HSE06@PBE predicts that a nanosheet of monoclinic GeP in C2/m (1L) has a calculated energy band gap of 2.34 eV. As measured, bulk GeP (C2/m) has a band gap of 0.9 eV.

PET-OMat-S (machine-learned potential) gives a neutral C vacancy in TiNbAlC in P-6m2 (32-atom cell, from the pure elements) a formation energy of 2.95 eV.